DFT results

crystal	symmetry	system	theory	remark	average volume per atom [Å3/atom]	experiment
ordered Ba$_{0.5}$Sr$_{0.5}$BF$_5$	Imm2	-	hybrid DFT (HSE06)	-	13.4	-
Cd$_3$S$_2$Te	Cm	Imm2 order	DFT (PBEsol)	doubtful: it relaxed to a cell whose proportions differ from the given one's by over 8%	27.7	-
ordered Hf$_{0.5}$Zr$_{0.5}$CuGa	P-6m2	-0.5% uniaxial strain along [0001]	BEEF-vdW	-	16.7	-
MnPd$_2$Sc	P4/mmm	-	DFT (PBEsol)	-	15.4	-
Bi$_2$HgSn	Fm-3m	-	DFT (r2SCAN)	-	28.9	-
Ba$_3$IrO$_6$	C2/m	-	DFT (PBEsol)	-	16.5	-
ordered Cd$_{0.2}$Hg$_{0.4}$Zn$_{0.4}$S	R3m	at 4 GPa	Stillinger-Weber (force field)	-	21.8	-
LiCa2AgCl6	R3	at 2 GPa	N12	-	22.8	-
Au2PBi	I-42d	-	DFT (PBEsol)	-	23.4	-
HfZr2Pd4Ge2Si2	Immm	-	SOGGA	-	16.0	-
BaPb$_2$	Pnma	-	B3LYP	-	42.1	-
WCu8	I4/mmm	-	DFT (r2SCAN)	-	12.1	-
ordered Sn$_2$ZnS$_{1.5}$Se$_{1.5}$	C2/m	at 1.5 GPa	MACE-MPA-0 (machine-learned potential)	-	23.3	-
Co$_3$Ga	Fm-3m	-	BEEF-vdW	-	11.7	-
Ir$_3$Si	I4/mcm	-1% biaxial strain in the (110) plane	PET-MAD-S 1.6 (machine-learned potential)	-	13.5	-
NbCo2	P63/mmc	-3% biaxial strain in the (10-10) plane	DFT (r2SCAN)	doubtful	12.8	unstrained NbCo2 (Fd-3m): volume = 12.95 Å³/atom (diffraction)
MnCoFe2	P4/mmm	+1.5% uniaxial strain along [001]	DFT (LDA)	-	10.4	-
Ga$_2$NaYZn$_2$	P-3m1	-	DFT (r2SCAN)	-	20.4	-
C$_6$H$_{13}$ClN$_2$	Cmc2$_1$	-	rev-vdW-DF2	-	8.1	volume = 8.37 Å³/atom (120 K, diffraction)
CoGa$_8$Lu$_2$	P4/mmm	-	MACE-MPA-0 (machine-learned potential)	-	17.6	-
nickel titanate	Pnma	-	DFT (PBEsol)	-	9.6	NiTiO3 (R-3): volume = 10.11 Å³/atom (diffraction)
MoNbW$_3$	Fmm2	+3% uniaxial strain along [010]	MACE-MPA-0 (machine-learned potential)	-	16.5	-
AsSI	P-1	-	MACE-MPA-0+D3(BJ) (machine-learned potential)	doubtful	27.7	-
scandium dioxide	P4$_2$/mnm	-	MACE-MPA-0 (machine-learned potential)	-	13.1	-